Sr2HfTiO6 (space group Amm2) | vdW-DF-C09 (remark: doubtful) | harmonic average of the effective mass of holes over crystal directions 1.415 m₀
Ca3TiCAs2 (space group P-6m2, no. 187), under an applied pressure of 4 GPa | GGA-PBEsol (remark: not the ground state) | near-Fermi-level density of states (DOS, window half-width ≈ 0.2 eV) 0.557 states/eV per atom | spin polarization near EF 5.32 % | largest single-site spin moment (m_max) 0.838 μB
BeHgZn2S4 (space group P3m1, no. 156) | MACE-MPA-0 (machine-learned potential) (remark: without LO-TO splitting) | ω_max(Γ) 574 1/cm
KYS2 (space group R-3m, no. 166), at the lattice parameters of KBiS2 | TPSS | calculated band gap 2.63 eV; vs measured: KYS2 (R-3m): band gap = 4.01 eV (doped, band edge in photoluminescence excitation)
YScSi2O7 (space group C2, no. 5), +3% (010) biaxial strain, out-of-plane dimension fixed | PET-OMAD-S+D3(BJ) (machine-learned potential) | strain energy per atom 24.14 meV per atom | half-trace of the in-plane stress tensor (compression negative) 10.14 GPa
Pb2STe (space group Pmm2), -1.5% biaxial strain in the (100) plane | GGA-PBEsol | strain energy per atom 3.331 meV per atom | half-trace of the in-plane stress tensor (compression negative) -1.180 GPa
BaPbTiSnO6 (space group P4_2/mmc, no. 131), ε_[001] = -2.4%, uniaxial | RPBE (remark: doubtful) | harmonic average of the effective mass of holes over crystal directions 1.485 m₀
LiZnC12 (space group P6/mmm, no. 191), +1.6% (11-20) biaxial strain, out-of-plane dimension fixed | MACE-MPA-0 (machine-learned potential) (remark: doubtful: it relaxed to a cell whose proportions differ from the given one's by over 8%) | strain energy per atom 6.692 meV per atom | half-trace of the in-plane stress tensor (compression negative) 5.467 GPa
RuRhAl2 (space group P4/mmm, no. 123), under an applied pressure of 12 GPa | GGA-PBEsol | near-Fermi-level density of states (DOS, window half-width ≈ 0.2 eV) 0.383 states/eV per atom | mean Fermi velocity ⟨vF⟩ 5.783 10⁵ m/s
rocksalt PbSe, ε_[111] = -3%, uniaxial | DFT-LDA | volume 26.8 Å³/atom; vs measured: unstrained PbSe (Fm-3m): volume = 28.67 Å³/atom (298 K, diffraction)
Mo4SSe7 (space group Pm, no. 6), ε_[100] = -1.2%, uniaxial | rVV10 | harmonic average of the effective mass of holes over crystal directions 0.945 m₀
Ge3CO8 (space group C2, no. 5) | RPBE | harmonic average of the effective mass of holes over crystal directions 3.073 m₀